Q: What does SevenNet-l3i5 (machine-learned potential) give for Cr2HfCN2 (No. 156)?
A: The volume is 9.9 Å³ per atom.

Task: estimate the PW91 result for PtNiAgCu5 (No. 25) (+1.5% axial strain in the [001] direction).
Answer: density of states within about 0.2 eV of the Fermi level 0.454 states/eV per atom

Q: What does r²SCAN+SOC give for antiperovskite Sc3InN (Pm-3m) (-4.5% biaxial strain in the (001) plane, other dimensions held)?
A: The calculated band gap is 0.00 eV.

Task: estimate the vdW-DF-C09 result for H12CuPbN2O6 (No. 2).
Answer: net moment 0.05 μB per atom

Task: estimate the PET-OMat-S (machine-learned potential) result for ordered Sb2Te0.5Se0.5 (No. 164) (+2.25% axial strain in the [0001] direction).
Answer: volume 30.9 Å³ per atom

Q: What does GGA-PBEsol give for MgTiO3 (No. 99) (remark: doubtful)?
A: The mean electron mass is 0.94 electron masses.

Q: What does GGA-PBE give for Pb4SnSe5 (No. 139) (ε_biax = +2.4% in the (001) plane, all other strains zero)?
A: The energy relative to the unstrained cell is 12.68 meV/atom and the mean in-plane stress, positive in tension is 2.634 GPa.

Task: estimate the vdW-DF-C09 result for W2MoReS8 (P-6m2) (+1.5% shear strain between [1-100] and [0001]).
Answer: density of states within about 0.4 eV of the Fermi level 0.252 states/eV per atom

Task: estimate the SCAN result for HfMoP2 (No. 44) (-0.8% axial strain in the [001] direction).
Answer: calculated band gap 0.00 eV

Task: estimate the GGA-PBE result for NiCu2Al (No. 166).
Answer: resistivity times mean free path, ρλ (in the basal plane) 7.165 10⁻¹⁶ Ω m² and resistivity times mean free path, ρλ (along c) 12.65 10⁻¹⁶ Ω m²

Q: What does r²SCAN give for CsCl-type SmCd (Pm-3m)?
A: The density of states within about 0.2 eV of the Fermi level is 3.665 states/eV per atom, the mean Fermi velocity is 0.996 10⁵ m/s, the spin polarisation near the Fermi level is 84.28 % and the largest spin moment on one atom is 5.417 μB.

Q: What does rSCAN give for GeSnO3 (No. 38) (at p = 2.5 GPa)?
A: The calculated band gap is 1.74 eV.

Q: What does PET-MAD-S 1.6+D3(BJ) (machine-learned potential) give for zinc-blende HgSe (No. 216)?
A: The volume is 29.3 Å³ per atom.
In experiments on HgSe (F-43m), the volume is 27.98 Å³/atom (diffraction).

Q: What does DFT-LDA give for GaB7N8 (No. 44) (at p = 1 GPa)?
A: The calculated band gap is 0.99 eV.

Task: estimate the GGA-PBE result for AlTiCN (No. 160).
Answer: density 4.381 g/cm³, mean distance to the nearest neighbour 2.080 Å, lattice constant a 3.012 Å, lattice constant c 14.60 Å and mean distance from the Al site to its 6 nearest neighbours 2.110 Å

Q: What does DFT-LDA give for KNO3 phase IV?
A: The calculated smallest direct gap is 2.794 eV.

Task: estimate the GGA-PBE result for NaMnBi (No. 129) ((110)-plane biaxial strain: +1.5%).
Answer: volume 26.2 Å³ per atom

Task: estimate the SevenNet-0 (machine-learned potential) result for B3Al2Sb5 (No. 44).
Answer: bulk modulus 78 GPa

Q: What does GGA-PBE give for Ni2MnIn (Fm-3m)?
A: The volume is 13.9 Å³ per atom.
Measurements on Ni2MnIn (Fm-3m) find a volume of 13.96 Å³/atom (diffraction).

Q: What does GGA-PBEsol give for MgInAlO4 (No. 160) (+0.5% axial strain in the [0001] direction)?
A: The energy relative to the unstrained cell is 0.137 meV/atom and the uniaxial stress, positive in tension is 0.991 GPa.

Task: estimate the PET-MAD-S 1.6 (machine-learned potential) result for Ge5Si (No. 44) (-3% axial strain in the [100] direction).
Answer: volume 22.0 Å³ per atom

Task: estimate the MACE-MPA-0 (machine-learned potential) result for Mg4TiSiO8 (No. 216).
Answer: volume 10.3 Å³ per atom

Q: What does GGA-PBEsol give for ordered GaAs0.8Sb0.2 (No. 44) ((010)-plane biaxial strain: +1.5%)?
A: The lattice constant a is 4.134 Å, the lattice constant b is 20.20 Å, the lattice constant c is 5.825 Å, the density is 5.258 g/cm³, the mean distance to the nearest neighbour is 2.479 Å and the shortest distance from As to its first shell of neighbours is 2.460 Å.

Q: What does rigid-ion Morse (force field) give for cubic BaSnO3?
A: The volume is 14.0 Å³ per atom.
As measured, it has a volume of 13.87 Å³/atom (diffraction).

Q: What does rSCAN give for ordered In0.5Ga0.25Sc0.25N (No. 6)?
A: The hole mass (harmonic mean over directions) is 0.450 m_e.

Q: What does r²SCAN give for hexagonal VSi2 ((10-10)-plane biaxial strain: -3%)?
A: The volume is 11.9 Å³ per atom.
Experiment gives unstrained VSi2 (P6422) a volume of 12.82 Å³/atom (diffraction).

Task: estimate the r²SCAN result for vacancy-ordered double perovskite K2TiCl6.
Answer: calculated smallest direct gap 2.436 eV

Q: What does GGA-PBEsol give for SnTiMoS6 (No. 8) (remark: doubtful: it includes the strain energy of another functional's geometry)?
A: The energy of formation is -0.78 eV per atom.

Task: estimate the GGA-PBE result for cubic perovskite SrNbO3 ((001)-plane biaxial strain: -1%).
Answer: density 5.741 g/cm³, mean distance to the nearest neighbour 2.184 Å, shortest distance from Sr to its first shell of neighbours 2.843 Å, longest distance from Sr to its first shell of neighbours 2.867 Å and strain normal to the (001) plane 0.648 %

Task: estimate the GFN1-xTB (tight binding) result for 2H-SiC (P63mc) (+2% biaxial strain in the (0001) plane).
Answer: calculated band gap 2.86 eV
Experimentally, unstrained SiC (2H, P63mc) has a band gap of 3.2 eV.

Task: estimate the GGA-PBE result for austenite (Fe) (remark: not the ground state).
Answer: bulk modulus 212 GPa
Experimentally, Fe (Fm-3m) has a bulk modulus of 127 GPa (fcc, zero-pressure value from linear pressure fit, synchrotron X-ray diffraction).

Q: What does GFN1-xTB (tight binding) give for TaW2MoS8 (No. 187)?
A: The lowest optical phonon at the zone centre (negative if imaginary) is 12.98 cm⁻¹.